Computed values

## RuO$_2$ (ruthenium dioxide) (P4$_2$/mnm, no. 136)
AM05 results
volume per atom: 10.3 Å3/atom
experiment: volume 10.45 Å³/atom (diffraction)

## Y2BiO2 (I4/mmm)
HSE12s results
volume per atom: 20.0 Å3/atom

## zinc tin selenide Zn$_2$SnSe$_4$ (I$\bar{4}$, no. 82), at 6 GPa
r2SCAN results
volume per atom: 22.9 Å3/atom

## zirconium cobalt bismuth antimonide Zr$_2$Co$_2$BiSb (P$\bar{4}$m2, no. 115), superlattice period 2 + 2
vdW-DF2 results
volume per atom: 21.0 Å3/atom

## gallium nitride Ga$_2$N (P6$_3$mc, no. 186)
LDA results
volume per atom: 12.0 Å3/atom

## CoPdZn2N (P4/mmm)
OFR2 results
volume per atom: 12.0 Å3/atom

## CsCl-type RhIn (Pm-3m)
r²SCAN+rVV10 results
volume per atom: 16.4 Å3/atom
experiment: volume 16.32 Å³/atom (diffraction)

## francium silver gold sulfide Fr$_2$Ag$_3$Au$_3$S$_4$ (P$\bar{1}$, no. 2)
r2SCAN results
volume per atom: 31.5 Å3/atom

## titanium tungsten nitride TiWN (Imma, no. 74)
HSE06 results
volume per atom: 11.8 Å3/atom

## NaLuP$_2$O$_6$ (R3, no. 146)
PBEsol results
volume per atom: 13.9 Å3/atom

## RbKLiTiOF$_5$ (Imm2, no. 44)
SevenNet-l3i5 (machine-learned potential) results
volume per atom: 14.3 Å3/atom

## sodium strontium indium fluoride NaSrInF$_6$ (P312, no. 149)
optB88-vdW results
volume per atom: 16.2 Å3/atom

## TeSe3O (P1), +2% biaxial strain in the (010) plane
MACE-MPA-0 (machine-learned potential) results
volume per atom: 29.2 Å3/atom

## Sn2GeSi (Pmm2), -0.75% uniaxial strain along [010]
PBEsol results
volume per atom: 27.6 Å3/atom

## BrIOSr2 (Ima2), biaxially strained by +0.75% in the (100) plane
HSE06 results
volume per atom: 31.1 Å3/atom

## LuAgSSe (R$\bar{3}$m, no. 166)
r²SCAN+SOC results
volume per atom: 22.4 Å3/atom

## NiCoS2 (P-4m2), +1.5% uniaxial strain along [100]
rVV10 results
volume per atom: 16.7 Å3/atom

## Sr-Ru-Sn compound SrRuSn$_3$ (I4mm, no. 107)
PET-OMat-S (machine-learned potential) results
volume per atom: 26.7 Å3/atom

## Zr-Ir-Zn-In compound ZrIrZnIn (F$\bar{4}$3m, no. 216)
r2SCAN results
volume per atom: 17.3 Å3/atom

## lanthanum copper germanide La$_4$Cu$_3$Ge (Pmm2, no. 25), (001)-plane biaxial strain: +2.4%
r2SCAN results
volume per atom: 25.5 Å3/atom

## ScCuSi (Cmcm)
PET-OMat-S (machine-learned potential) results
volume per atom: 15.9 Å3/atom

## Cs$_3$RbTl$_2$In$_2$Te$_4$ (Pm, no. 6)
HSE06 results
volume per atom: 45.7 Å3/atom

## In$_3$P$_2$As (P$\bar{3}$m1, no. 164), uniaxial [0001] strain of +1%
r2SCAN results
volume per atom: 21.6 Å3/atom

## Sr-Cu-Zn compound Sr$_2$CuZn (R3m, no. 160)
PBEsol results
volume per atom: 31.4 Å3/atom

## barium strontium oxide Ba$_2$SrO$_3$ (Immm, no. 71), uniaxial [010] strain of -1.5%
rigid-ion Morse (force field) results
volume per atom: 19.3 Å3/atom

## cerium cobalt germanide CeCoGe$_3$ (I4mm, no. 107), uniaxial [100] strain of +1%
r2SCAN results
volume per atom: 17.9 Å3/atom
experiment: unstrained CeCoGe3 (I4mm): volume 18.34 Å³/atom (diffraction)

## AsSBr (P2$_1$/m, no. 11)
vdW-DF3-opt1 results
volume per atom: 24.8 Å3/atom

## potassium cadmium antimonide KCd$_4$Sb$_3$ (P4/mmm, no. 123)
PBEsol+D3(BJ) results
volume per atom: 27.7 Å3/atom

## In$_2$PAs (P3m1, no. 156), (0001)-plane biaxial strain: +2.4%
r2SCAN results
volume per atom: 28.1 Å3/atom

## Nb-W compound NbW (Fd$\bar{3}$m, no. 227), uniaxial [001] strain of -1%
HSE06 results
volume per atom: 16.5 Å3/atom

## cubic rhenium trioxide, at 12 GPa
SOGGA results
volume per atom: 12.8 Å3/atom
experiment: ReO3 (Pm-3m) at ambient pressure: volume 13.02 Å³/atom (diffraction)

## GeCu$_2$O$_4$ (C2/c, no. 15), uniaxial [100] strain of +1.2%
PBEsol results
volume per atom: 10.9 Å3/atom